| Crystal | Space group | System | Theory | Remark | Result | observed |
|---|---|---|---|---|---|---|
| LaLu3Co4Si4 | I4mm, no. 107 | - | r2SCAN | - | V/N 17.4 A^3/atom | - |
| GaAlB2As4 | Amm2 | - | SevenNet-l3i5 (machine-learned potential) | - | V/N 17.9 A^3/atom | - |
| 1T-PdTe2 | - | - | r2SCAN | - | D(E) averaged from about 0.4 eV below to about 0.4 eV above EF 0.453 states/eV per atom | - |
| Ir2RhAl3 | Cmmm, no. 65 | - | TPSS | doubtful: the average over energy may be far from the value at the Fermi level itself, and can even change the other way | D(E) averaged from about 0.2 eV below to about 0.2 eV above EF 0.320 states/eV per atom | - |
| Mg2AlIn3Se8 | R-3m | - | PBEsol | - | V/N 24.8 A^3/atom | - |
| YScSn | P4/nmm | - | HSE06 | - | lowest Γ-point phonon frequency excluding acoustic modes (imaginary reported as negative) 79.68 1/cm | - |
| Sn5S2Te3 | Cm | +2% biaxial strain in the (001) plane | LDA | - | V/N 28.1 A^3/atom | - |
| LaNiAgGa | R3m | - | HSE06 | without LO-TO splitting | highest-frequency Γ mode without LO–TO splitting 184 1/cm | - |
| CdCl2 | I-42d | - | WC | - | V/N 29.2 A^3/atom | CdCl2 (R-3m): volume = 24.94 Å³/atom (diffraction) |
| NbNiCuIn | F-43m | on the lattice of HfNiCuIn | SCAN+rVV10 | - | net magnetic moment μ 0.00 μ_B/atom | - |
| V4ZnC2S | P-6m2, no. 187 | - | PBEsol | without LO-TO splitting | highest-frequency Γ mode without LO–TO splitting 708 1/cm | - |
| ScPdZnSn | F-43m | - | LDA | - | calculated E_gap 0.00 eV | - |
| AsTeF | P63mc, no. 186 | - | SOGGA | - | harmonic mean of the directional hole effective masses 0.642 m_e | - |
| LiInS2 | R3m | - | PBEsol | - | Debye temperature (elastic) 245.7 K | - |
| MnCrAl | P4/nmm, no. 129 | - | LDA | - | formation energy -0.21 eV per atom | - |
| Ta4ZrNbW2Co4 | Amm2, no. 38 | +0.75% (001) biaxial strain | r2SCAN | - | D(E) averaged from about 0.4 eV below to about 0.4 eV above EF 0.879 states/eV per atom; strain energy per atom 1.621 meV atom⁻¹; average in-plane stress (tensile positive) 2.086 GPa | - |
| Rb4ZnSb2 | R-3m, no. 166 | - | PET-MAD-S 1.6 (machine-learned potential) | - | formation energy -0.57 eV per atom | - |
| BaB2GeO6 | R-3, no. 148 | -1.5% strain applied along the [0001] axis | PBEsol | - | lowest Γ-point phonon frequency excluding acoustic modes (imaginary reported as negative) 103.2 1/cm; average electronic part of the relative permittivity 3.364; static refractive index n(0) averaged over directions 1.834; birefringence Δn (ne − no) -0.119 | - |
| MnCo3Ga4 | P4/mmm | +2% uniaxial strain along [001] | r2SCAN | - | lowest Γ-point phonon frequency excluding acoustic modes (imaginary reported as negative) 86.76 1/cm | - |
| Hg3SSe2 | Cmc21 | - | r2SCAN | - | lowest Γ-point phonon frequency excluding acoustic modes (imaginary reported as negative) 19.13 1/cm | - |
| NaLiCuPS4 | I-4 | - | LDA | - | average electronic part of the relative permittivity 5.915; static refractive index n(0) averaged over directions 2.432 | - |
| MnWO4 | P-1, no. 2 | lattice parameters set to CuWO4 values | PBEsol | doubtful: two programs disagree under PBEsol | highest spin moment of any atom 3.977 μB | unstrained MnWO4 (wolframite, monoclinic P2/c): ordered moment = 4.5 μB (for Mn, 9 K, neutron diffraction) |
| Ni2AgAl3 | Cmmm, no. 65 | - | r2SCAN | - | calculated E_gap 0.00 eV | - |
| LuSc2InN | P4/mmm | - | BEEF-vdW | - | D(E) averaged from about 0.2 eV below to about 0.2 eV above EF 0.487 states/eV per atom | - |